Task: estimate the DFT-PBE result for LiSb2 (Pa-3).
Answer: volume 24 Å3/atom

Q: What does PET-MAD-S 1.6 (machine-learned potential) give for Nb2CN (P4/nmm) (+3% axial strain in the [001] direction)?
A: The volume is 11 Å3/atom.

Q: What does PET-OMAD-S (machine-learned potential) give for ordered Sn0.375Si0.625 (P-43m)?
A: The volume is 25 Å3/atom.

Task: estimate the PET-MAD-S 1.6 (machine-learned potential) result for Ti3CoPd2Ge3 (Amm2) (+1% axial strain in the [001] direction).
Answer: volume 15 Å3/atom

Q: What does DFT-PBEsol give for Mn3Co2Ni7 (P2/m) ((001)-plane biaxial strain: +0.8%)?
A: The volume is 11 Å3/atom.

Q: What does DFT-PBEsol give for ordered Hf0.5Ti0.5N (C2)?
A: The volume is 10 Å3/atom.

Task: estimate the PET-OMat-S (machine-learned potential) result for ZrVN2 (Pmmn).
Answer: volume 11 Å3/atom

In experiments on unstrained SiO2 (P3221), the volume is 12.55 Å³/atom (diffraction).
Q: What does BLYP give for SiO2 (silica) (Fddd) ((001)-plane biaxial strain: +0.5%)?
A: The volume is 14 Å3/atom.

Q: What does PBE+D3(BJ) give for ordered CuCl0.5I0.5 (P4mm)?
A: The volume is 22 Å3/atom.

Q: What does PBE+D3(BJ) give for ZrSe2 (zirconium diselenide) (P-3m1)?
A: The volume is 24 Å3/atom.

Task: estimate the PET-OMat-S (machine-learned potential) result for L10 iron palladium (pressure: 7.5 GPa).
Answer: volume 13 Å3/atom

Task: estimate the SevenNet-l3i5 (machine-learned potential) result for MgZn2O3 (P3m1).
Answer: volume 12 Å3/atom